Simulation summary

We ran r2SCAN on NiAuZn$_6$ (P4/mmm, #123) and found that its unit cell dimension a is 3.798 Å and its lattice parameter c is 7.597 Å.
When the (110) surface of FeB-type TiSi (Pnma) (7.9 Å film) is calculated with PET-OMAD-S (machine-learned potential), the surface energy σ is 2.03 J m⁻².
We ran vdW-DF-cx on La$_2$IrGe$_3$ (Fmmm, #69) and found that its density of states N(E) averaged over approximately E$_F$ ± 0.4 eV is 0.488 states/eV per atom.
When Pb$_6$TeSe$_3$Br$_4$ (P1, #1) is calculated with GW (G0W0 from r2SCAN), the calculated bandgap energy is 1.74 eV.
When the (001) surface of Ta8Pt (Fmmm) (20.5 Å film) is calculated with r2SCAN+SOC, the density of states N(E) averaged over approximately E$_F$ ± 0.2 eV is 0.911 states/eV per atom.
We ran BLYP on a neutral Li-site vacancy (VLi) in Li2RbF3 (No. 139) (30-atom supercell, referenced to the pure elements) and found that its formation energy E$_f$ is 6.32 eV.
When a neutral vacancy on the Ni sublattice (site 1 of 2) in MnNi$_6$Zn (P4/mmm, #123) (relative to the pure elements, supercell of 32 atoms) is calculated with r2SCAN+rVV10, the formation energy E$_f$ is 1.78 eV.
When DySI (Pmmn, #59) is calculated with r2SCAN+D3(BJ) (remark: not the ground state; doubtful), the calculated bandgap energy is 0.73 eV.
We ran PBEsol on La$_2$TiIr$_4$Ge$_3$ (C222, #21) and found that its density of states N(E) averaged over approximately E$_F$ ± 0.4 eV is 0.660 states/eV per atom.
When Pt substituting for Fe (next to 4 B, 6 Co, 4 Fe and 1 Ni) in Fe3Co4NiB4 (Amm2) (1 in 9) is calculated with HSE06 (remark: doubtful: the run may have ended in a false, metastable or unconverged electronic or spin state), the density of states N(E) averaged over approximately E$_F$ ± 0.4 eV is 0.260 states/eV per atom, the DOS spin polarization near E$_F$ is -15.89 %, the M$_{tot}$ per cell is 41.77 Bohr magnetons and the highest spin magnetic moment among all atomic sites is 3.013 Bohr magnetons.
When BaSr$_2$In$_3$Sn$_3$H$_3$ (R3, #146) is calculated with r2SCAN, the electron effective mass is 0.26 m_0.
When neutral antisite Ca on the La sublattice in CaLaPt$_4$Sn$_2$ (P-6m2, #187) (relative to the pure elements, supercell of 32 atoms) is calculated with r2SCAN, the formation energy E$_f$ is 0.79 eV.
We ran HSE06 on La$_3$MnGaS$_7$ (P6$_3$, #173) (remark: not the ground state) and found that its shear modulus (VRH average) is 29.16 GPa, its aggregate Young's modulus Y (VRH) is 74.51 GPa, its elastic stiffness c11 is 106.8 GPa, its elastic stiffness c12 is 35.06 GPa, its elastic stiffness c13 is 44.12 GPa and its elastic stiffness c33 is 59.73 GPa.
When a neutral vacancy on the Au sublattice (site 1 of 4) in Au$_4$Ag$_5$InSn$_2$ (P3m1, #156) (supercell size: 48 atoms) is calculated with vdW-DF-cx, the density of states N(E) averaged over approximately E$_F$ ± 0.4 eV is 0.310 states/eV per atom.
We ran r2SCAN on a Pd$_2$Te(001) slab (I4/mmm, #139) (film 4.1 angstroms in thickness) (remark: doubtful) and found that its density of states N(E) averaged over approximately E$_F$ ± 0.2 eV is 0.447 states/eV per atom.
We ran vdW-DF2 on Mo3S4Te2 (Cm) and found that its E$_f$ is -0.64 eV/atom.
We ran r2SCAN+D3(BJ)-ATM on an YPdGe$_2$(110) slab (P2$_1$/m, #11) (film 8.6 angstroms in thickness) and found that its workfunction is 4.04 eV.
When W on the Mo site (site 3 of 3) in Nb$_6$Mo$_5$Ge (C2/m, #12) (1-in-10 replacement) is calculated with PBEsol, the energy of substitution is 0.22 eV.
In experiments on undoped PbS0.5Se0.5 (alloy, Fm-3m), the band gap is 0.33 eV (300 K). When a neutral H interstitial defect in ordered PbS$_{0.5}$Se$_{0.5}$ (Cm, #8) (supercell size: 36 atoms) is calculated with LDA, the calculated max. energy gap near E$_F$ is 0.239 eV and the calculated HOMO-LUMO energy gap ΔE$_{HL}$ is 0.000 eV.
When Mg$_3$Y$_3$AgZn$_2$ (P-62m, #189) is calculated with LDA (remark: doubtful: it includes the strain energy of another functional's geometry), the E$_f$ is -0.27 eV/atom.
When a SnZrBr$_6$(11-20) slab (R-3, #148) (film 13.6 angstroms in thickness) is calculated with PBEsol (remark: doubtful: the cells may differ in a second way, such as a distortion that only some of them made, so their differences needn't come from the stated change), the E$_{vac}$ − E$_{CBM}$ is 4.49 eV.
We ran PBEsol on Ge on the P site (site 5 of 5) in InGa$_2$B$_2$P$_5$ (R3m, #160) (1-in-15 replacement) and found that its energy of substitution is 1.25 eV.
We ran PET-OMat-S (machine-learned potential) on a neutral Ir vacancy (14-fold site) in Sc2Ir5P2 (P4/mmm) (36-atom cell, from the pure elements) and found that its formation energy E$_f$ is 1.64 eV.
When neutral antisite Tl on the Zr sublattice in TlCdZrF$_7$ (Cmcm, #63) (supercell size: 40 atoms) is calculated with r2SCAN+rVV10, the calculated max. energy gap near E$_F$ is 3.534 eV and the calculated HOMO-LUMO energy gap ΔE$_{HL}$ is 0.051 eV.
When a TaWN$_2$(11-20) slab (P3m1, #156) (film 4.5 angstroms in thickness) is calculated with PBEsol (remark: doubtful: the cells may differ in a second way, such as a distortion that only some of them made, so their differences needn't come from the stated change), the density of states N(E) averaged over approximately E$_F$ ± 0.2 eV is 0.344 states/eV per atom.
We ran r2SCAN+rVV10 on a neutral vacancy on the Cu sublattice in CsSc$_3$Cu$_2$Te$_6$ (C2/m, #12) (relative to the pure elements, supercell of 36 atoms) (remark: doubtful: it includes the strain energy of another functional's geometry) and found that its formation energy E$_f$ is 0.37 eV.
We ran PBEsol on Y$_3$Ru$_4$Bi (C2/m, #12) and found that its density of states N(E) averaged over approximately E$_F$ ± 0.4 eV is 0.660 states/eV per atom.
We ran r2SCAN+SOC on Pd substituting for Rh (site 1 of 2) in RhAl2 (P-62m) (5.56% Pd) and found that its density of states N(E) averaged over approximately E$_F$ ± 0.4 eV is 0.280 states/eV per atom.
We ran MS1 on half-Heusler TiIrAs and found that its volume per atom is 17.0 Å³/atom.
When InGa$_5$P$_6$ (P2, #3) is calculated with HSE06, the calculated max. energy gap near E$_F$ is 2.299 eV and the calculated HOMO-LUMO energy gap ΔE$_{HL}$ is 2.299 eV.
We ran mBJ on In$_3$AlP$_2$Sb$_2$ (Cmm2, #35) and found that its direction-averaged hole mass m$_h$ (harmonic mean) is 0.192 m_0.
When a Hf$_2$TiNbN$_4$(100) slab (I-4m2, #119) (film 8.8 angstroms in thickness) is calculated with HSE06 (remark: doubtful), the workfunction is 2.36 eV.